DFT results

Formula, Symmetry, Case, Functional, Mean atomic volume [Å3/atom], measured
Fe7Co10SnGe2, I4/mmm, -, DFT (r2SCAN), 11.9, -
trigonal Ag3GaO5Si, "P-3m1, No. 164", -, DFT (r2SCAN), 17.8, -
MgMnPd2, Pmma, -, DFT (r2SCAN), 15.4, -
rhombohedral Mo2Ti5, "R-3m, No. 166", -, DFT (r2SCAN), 16.5, -
tetragonal GeSSi, "P4/mmm, No. 123", -, r2SCAN+rVV10, 26.2, -
orthorhombic Bi2Po2Te, "Pnma, No. 62", -, r2SCAN+rVV10, 36.8, -
tetragonal MnPt2, "I41/amd, No. 141", -, DFT (r2SCAN), 14.9, -
Fe6SiAs2, P-62m, -, DFT (r2SCAN), 12.6, -
triclinic CGeSn, "P-1, No. 2", -, DFT (r2SCAN), 22.3, -
RaTi2Sb2, I4/mmm, -, DFT (r2SCAN), 29.6, -
ScMoO2, P-1, -, DFT (r2SCAN), 12.3, -
Mn2O3, C2/c, -, r2SCAN+U, 10.4, Mn2O3 (Ia-3): volume = 10.48 Å³/atom (diffraction)
trigonal AlGaSbSe, "P-3m1, No. 164", -, r2SCAN+rVV10, 26.8, -
LaSc2Ge3, P21, -, DFT (r2SCAN), 22.0, -
cubic silver antimonate (AgSbO3), "F-43m, No. 216", -, r2SCANh, 13.5, "AgSbO3 (Fd-3m): volume = 13.44 Å³/atom (298 K, diffraction)"
orthorhombic B2Y3, "Immm, No. 71", -, DFT (r2SCAN), 21.5, -
Ga8O5(BO4)(BO3)3, Cm, -, r2SCAN+rVV10, 11.2, -
wurtzite magnesia, "P63mc, No. 186", -, r2SCAN+rVV10, 11.7, MgO (Fm-3m): volume = 9.33 Å³/atom (diffraction)
orthorhombic HfO6W2, "Pbcn, No. 60", -, DFT (r2SCAN), 11.4, -
monoclinic AuF6Y, "C2/m, No. 12", -, r2SCAN+rVV10, 13.5, -
CaFe2ScN3, P-4m2, -, DFT (r2SCAN), 13.2, -
monoclinic Li5NbO4, "P21/m, No. 11", NM calculation, DFT (r2SCAN), 9.1, -
trigonal In2Se5Si, "P-3m1, No. 164", -, r2SCAN+rVV10, 23.9, -
trigonal Ba6Si, "P-3m1, No. 164", -, DFT (r2SCAN), 61.2, -
antifluorite beryllium carbide, -, -, r2SCAN+rVV10, 6.7, volume = 6.77 Å³/atom (diffraction)
monoclinic S3Si, "P21/c, No. 14", -, r2SCAN+rVV10, 23.8, -
Cu2MoO3, P-1, -, DFT (r2SCAN), 12.9, -
monoclinic InO4RhSr, "P21/c, No. 14", -, DFT (r2SCAN), 12.4, -
ZnFeAl2Te6, P2, -, r2SCAN+rVV10, 28.9, -
trigonal La5Rh3Se2, "P-3m1, No. 164", -, DFT (r2SCAN), 27.1, -
NiZrSe5, P21/m, -, r2SCAN+rVV10, 22.2, -
orthorhombic In3La2N5, "Cmc21, No. 36", -, DFT (r2SCAN), 17.0, -